Calculated properties

TiMoN2 (space group P63/mmc) by LDA -> lattice parameter a 2.817 angstrom, unit-cell parameter c 10.99 angstrom, volumetric mass density 7.553 g/cm3, average nearest-neighbor distance ⟨dNN⟩ 2.124 angstrom, smallest first-neighbour distance of titanium 2.140 angstrom, maximum distance from Ti to its first-shell neighbors 2.140 angstrom
Ag3Zn3Sn2 (space group Pm), -0.5% biaxial strain in the (010) plane by r2SCAN -> lattice parameter a 5.651 angstrom, b-axis length 4.343 angstrom, unit-cell parameter c 6.138 angstrom, volumetric mass density 8.347 g/cm3, average nearest-neighbor distance ⟨dNN⟩ 2.734 angstrom
Hf2N2S (space group P63/mmc), -4.5% biaxial strain in the (0001) plane by PBEsol -> lattice parameter a 3.397 angstrom, unit-cell parameter c 13.09 angstrom, volumetric mass density 10.59 g/cm3, average nearest-neighbor distance ⟨dNN⟩ 2.168 angstrom, smallest first-neighbour distance of sulfur 2.729 angstrom, maximum distance from S to its first-shell neighbors 3.108 angstrom
ZrTi3Si2Ge2 (space group Pmm2), at 4 GPa by PBE -> lattice parameter a 3.714 angstrom, b-axis length 7.553 angstrom, unit-cell parameter c 4.521 angstrom, volumetric mass density 5.713 g/cm3, average nearest-neighbor distance ⟨dNN⟩ 2.632 angstrom, smallest first-neighbour distance of zirconium 2.720 angstrom
W2S3Se, sheet by PBEsol -> lattice parameter a 3.176 angstrom, b-axis length 5.496 angstrom, average nearest-neighbor distance ⟨dNN⟩ 2.418 angstrom, vertical distance between the top and bottom atoms 3.290 angstrom, smallest first-neighbour distance of tungsten 2.393 angstrom, maximum distance from W to its first-shell neighbors 2.524 angstrom
Hf2Ta3WC6 (space group C2), +1% uniaxial strain along [100] by PBE -> lattice parameter a 5.580 angstrom, b-axis length 9.558 angstrom, unit-cell parameter c 5.508 angstrom, volumetric mass density 13.87 g/cm3, average nearest-neighbor distance ⟨dNN⟩ 2.235 angstrom, smallest first-neighbour distance of carbon 2.219 angstrom
NiCu3Al3 (space group Cm) by PBEsol -> lattice parameter a 8.742 angstrom, b-axis length 3.099 angstrom, unit-cell parameter c 6.408 angstrom, volumetric mass density 6.333 g/cm3, average nearest-neighbor distance ⟨dNN⟩ 2.480 angstrom, lattice angle β of the conventional cell 94.03 degrees
NaZnO4 (space group P2/m), -0.75% uniaxial strain along [010] by PBEsol -> lattice parameter a 3.961 angstrom, b-axis length 3.143 angstrom, unit-cell parameter c 5.144 angstrom, volumetric mass density 3.954 g/cm3, average nearest-neighbor distance ⟨dNN⟩ 1.667 angstrom, smallest first-neighbour distance of zinc 2.087 angstrom
MgZnSSe (space group P3m1) by r2SCAN -> lattice parameter a 3.998 angstrom, unit-cell parameter c 13.12 angstrom, volumetric mass density 3.671 g/cm3, average nearest-neighbor distance ⟨dNN⟩ 2.407 angstrom, smallest first-neighbour distance of zinc 2.333 angstrom, maximum distance from Zn to its first-shell neighbors 2.457 angstrom
Fe2As (space group P4/nmm) by PBEsol -> lattice parameter a 3.590 angstrom, unit-cell parameter c 5.778 angstrom, volumetric mass density 8.322 g/cm3, average nearest-neighbor distance ⟨dNN⟩ 2.369 angstrom; vs measured: a = 3.627, c = 5.973 Å (Cu2Sb type)
MgCo6P4 (space group P-6m2), -1% uniaxial strain along [0001] by r2SCAN -> lattice parameter a 6.520 angstrom, unit-cell parameter c 3.303 angstrom, volumetric mass density 6.852 g/cm3, average nearest-neighbor distance ⟨dNN⟩ 2.256 angstrom, smallest first-neighbour distance of magnesium 2.673 angstrom, maximum distance from Mg to its first-shell neighbors 2.789 angstrom; vs measured: unstrained MgCo6P4 (P-6m2): a = 6.609, c = 3.38 Å (X-ray diffraction)
Cu, +0.8% uniaxial strain along [111] by LDA -> lattice parameter a 3.528 angstrom, volumetric mass density 9.611 g/cm3, average nearest-neighbor distance ⟨dNN⟩ 2.486 angstrom, smallest first-neighbour distance of copper 2.486 angstrom, maximum distance from Cu to its first-shell neighbors 2.503 angstrom, mean transverse normal strain -0.234 %; vs measured: unstrained Cu (Fm-3m): density 8940 kg/m³ (annealed); unstrained Cu (fcc, Fm-3m): a = 3.61 Å (298 K)
YBaCuRuO5 (space group P4mm), -0.8% biaxial strain in the (001) plane by PBEsol -> lattice parameter a 3.870 angstrom, unit-cell parameter c 7.514 angstrom, volumetric mass density 6.949 g/cm3, average nearest-neighbor distance ⟨dNN⟩ 2.079 angstrom, smallest first-neighbour distance of yttrium 2.332 angstrom, maximum distance from Y to its first-shell neighbors 2.464 angstrom
Mg2ZnO3 (space group P-3m1), +2.4% biaxial strain in the (0001) plane by LDA -> lattice parameter a 3.034 angstrom, unit-cell parameter c 7.125 angstrom, volumetric mass density 4.736 g/cm3, average nearest-neighbor distance ⟨dNN⟩ 2.108 angstrom, smallest first-neighbour distance of magnesium 2.100 angstrom, maximum distance from Mg to its first-shell neighbors 2.117 angstrom
Ga6P5As (space group Pmm2) by PBE -> lattice parameter a 3.923 angstrom, b-axis length 11.77 angstrom, unit-cell parameter c 5.535 angstrom, volumetric mass density 4.212 g/cm3, average nearest-neighbor distance ⟨dNN⟩ 2.390 angstrom, smallest first-neighbour distance of phosphorus 2.378 angstrom
TaV2MoSe6 (space group R3), +0.75% biaxial strain in the (0001) plane by PBE (remark: doubtful) -> lattice parameter a 6.385 angstrom, unit-cell parameter c 17.46 angstrom, volumetric mass density 6.891 g/cm3, average nearest-neighbor distance ⟨dNN⟩ 2.553 angstrom, smallest first-neighbour distance of vanadium 2.538 angstrom, maximum distance from V to its first-shell neighbors 2.877 angstrom